DFT results

Ba2SnTiO6 in P4/mmm was studied in DFT (PBE), where its lattice constant a equals 5.803 Å, its unit cell dimension c equals 4.126 Å, its volumetric mass density equals 6.421 g cm⁻³, its mean distance to the closest neighbouring atom equals 2.197 Å, its minimum first-shell distance around O equals 1.995 Å and its longest O–neighbour distance in the first coordination sphere equals 2.108 Å.

Within DFT (r2SCAN), Ga8P3As3Sb2 in Pm, no. 6 (sheared by +5.4% between the [001] and [010] axes) is found to have an energy difference ΔE with respect to the unstrained lattice of 7.782 meV per atom and a shearing stress (τ) of 1.993 GPa.

Within GFN1-xTB (tight binding), Ga2PAs in P3m1 is found to have an isotropic shear modulus μ (Hill approximation) of 34.48 GPa, an E_VRH of 87.51 GPa, an elastic constant C11 of 113.6 GPa, an elastic constant C12 of 44.30 GPa, an elastic constant C13 of 29.78 GPa and an elastic constant C33 of 132.9 GPa.

Experimentally, SrZrO3 (perovskite, Pnma) has a Young's modulus of 169.5 GPa (ceramic, pressureless sintered, nanoindentation). Within DFT (PBEsol), cubic SrZrO3 in Pm-3m, no. 221 is found to have an isotropic shear modulus μ (Hill approximation) of 94.58 GPa, an E_VRH of 238.2 GPa, an elastic constant C11 of 343.8 GPa, an elastic constant C12 of 75.25 GPa and an elastic constant C44 of 74.57 GPa.

Within DFT (PBEsol), MgCdS2O8 in Amm2, no. 38 (remark: doubtful) is found to have a hole effective mass m_h* harmonically averaged over directions of 2.916 m_e.

CsTlF3 in Fm-3m (+1.6% biaxial strain in the (110) plane, other dimensions held) was studied in DFT (PBEsol), where its energy difference ΔE with respect to the unstrained lattice equals 2.645 meV per atom and its mean in-plane stress σ_∥ (positive = tensile) equals 1.140 GPa.

NbVW2 in C2/m, no. 12 was studied in SevenNet-l3i5 (machine-learned potential), where its E_form equals -0.05 eV atom⁻¹.

As measured, NiCl2 (R-3m) has a density of 3.544 g/cm³ and a = 3.481, c = 17.3 Å (CdCl2 type, 298 K). Within rev-vdW-DF2, CdCl2-type NiCl2 is found to have a volumetric mass density of 3.722 g cm⁻³, a mean distance to the closest neighbouring atom of 2.383 Å, a lattice constant a of 3.448 Å, a unit cell dimension c of 16.84 Å and an avg. NN distance at the Cl site (3 neighbors) of 2.383 Å.

Measurements on unstrained CdSe (zinc blende, F-43m) find a band gap of 1.71 eV. Within GW (G0W0 from LDA), zinc-blende CdSe (uniaxial strain ∥ [001]: +3%) is found to have a calculated band gap E_g of 0.95 eV.

In3GaAs2P2 in P-4m2 was studied in DFT (PBE), where its frequency of the lowest Γ-point optical mode (negative values denote imaginary frequencies) equals 47.84 cm-1.

Within DFT (r2SCAN), C14 ScFe2 in P6_3/mmc, no. 194 (spin polarization neglected) is found to have an average DOS within approximately ±0.4 eV of the Fermi level of 1.422 states/eV per atom.

HfTiV2O8 in Cm (+1.2% biaxial strain in the (010) plane) was studied in DFT (PBEsol), where its average DOS within approximately ±0.4 eV of the Fermi level equals 0.245 states/eV per atom, its spin polarisation near the Fermi level equals 91.27 %, its maximum atom-resolved spin moment equals 0.790 μ_B, its energy difference ΔE with respect to the unstrained lattice equals 2.905 meV per atom and its mean in-plane stress σ_∥ (positive = tensile) equals 3.337 GPa.

Within optB88-vdW, rock-salt HfN in Fm-3m (+2.4% biaxial strain in the (001) plane, other dimensions held) is found to have a frequency of the lowest Γ-point optical mode (negative values denote imaginary frequencies) of 428.4 cm-1.

Within DFT (PBEsol), NaLiB2F8 in Amm2, no. 38 (-0.5% equibiaxial strain in (010)) is found to have a V/N of 11.3 A^3/atom.

In the lab, unstrained InN (P63mc) shows a band gap of 0.7 eV (photoluminescence). InN (uniaxial strain ∥ [0001]: -1%) was studied in DFT (PBEsol) (remark: doubtful: the gap is so narrow that the bands may be crossed or inverted), where its calculated smallest valence-to-conduction band gap at the same k-point equals 0.015 eV.

NiRu in P4/mmm was studied in DFT (PBEsol), where its bulk modulus B_0 equals 286 GPa.

Within DFT (PBEsol), ordered Mg0.5Zn0.5O in R-3m, no. 166 (-4.5% equibiaxial strain in (0001)) is found to have an ε_s of 13.1.

Si2CGe in I-42d (+1.5% biaxial strain in the (100) plane, other dimensions held) was studied in GFN1-xTB (tight binding), where its mean in-plane stress σ_∥ (positive = tensile) equals 4.170 GPa.

Within DFT-LDA, trirutile MgTa2O6 (remark: doubtful: it includes the strain energy of another functional's geometry) is found to have an E_form of -3.25 eV atom⁻¹.

Within DFT (PBEsol), Pb4SSeTe2 in C2/m, no. 12 (remark: doubtful) is found to have a CBM effective mass of 0.12 m_e.

Within DFT (PBEsol), PbHgSeTe in R3m, no. 160 (P = 1 GPa) is found to have a V/N of 27.2 A^3/atom.

Within PBE+D3(BJ), ordered Mg0.25Zn0.75Te in Pmm2, no. 25 is found to have a CBM effective mass of 0.11 m_e.

Within DFT (r2SCAN), ZrTa4C5 in C2/m (+1.6% biaxial strain in the (001) plane) is found to have an average DOS within approximately ±0.2 eV of the Fermi level of 0.279 states/eV per atom, an energy difference ΔE with respect to the unstrained lattice of 12.57 meV per atom and a mean in-plane stress σ_∥ (positive = tensile) of 10.58 GPa.

Within DFT-LDA, TaMo3S8 in P-6m2, no. 187 (-1% equibiaxial strain in (0001)) is found to have an average DOS within approximately ±0.4 eV of the Fermi level of 0.173 states/eV per atom.

A freestanding sheet of TiO2 was studied in hybrid DFT (HSE06), where its ionization potential equals 9.39 eV.

Measurements on Y2O3 (Ia-3) find a bulk modulus of 145 GPa. Y2O3 in P-4m2, no. 115 was studied in DFT (PBEsol), where its bulk modulus B_0 equals 117 GPa.

ordered In0.5Ga1.5O3 in Cm, no. 8 (ε_biax = +4.5% in the (001) plane, all other strains zero) was studied in DFT (PBE), where its mean distance to the closest neighbouring atom equals 1.944 Å, its minimum first-shell distance around Ga equals 1.858 Å and its longest Ga–neighbour distance in the first coordination sphere equals 2.287 Å.

B2NP in Cmm2 (at 1.5 GPa) was studied in PET-OMAD-S+D3(BJ) (machine-learned potential), where its frequency of the lowest Γ-point optical mode (negative values denote imaginary frequencies) equals -71.44 cm-1.

Within DFT (PBE), Pb2ZrTiO6 in Pmm2 (+1.5% shear strain between [001] and [100]) is found to have a mean distance to the closest neighbouring atom of 2.034 Å, a minimum first-shell distance around Zr of 1.960 Å and a longest Zr–neighbour distance in the first coordination sphere of 2.126 Å.

Within DFT-LDA, a sheet of ZrVSe2Te2 (remark: doubtful) is found to have an average DOS within approximately ±0.2 eV of the Fermi level of 0.624 states/eV per atom.

As measured, unstrained AgBiSe2 (P-3m1) has a density of 7.95 g/cm³ (300 K, X-ray density). As measured, unstrained AgBiSe2 (R-3m) has a = 4.165, c = 19.793 Å (diffraction). Within DFT (PBE), rhombohedral AgBiSe2 (+2.4% equibiaxial strain in (11-20)) is found to have a unit cell dimension c of 20.34 Å, a volumetric mass density of 7.610 g cm⁻³, a mean distance to the closest neighbouring atom of 2.909 Å, a minimum first-shell distance around Bi of 2.994 Å, a longest Bi–neighbour distance in the first coordination sphere of 3.011 Å and a strain perpendicular to the (11-20) plane of -2.217 %.

K2AuCuO4 in Amm2, no. 38 was studied in SevenNet-0 (machine-learned potential), where its V/N equals 19.4 A^3/atom.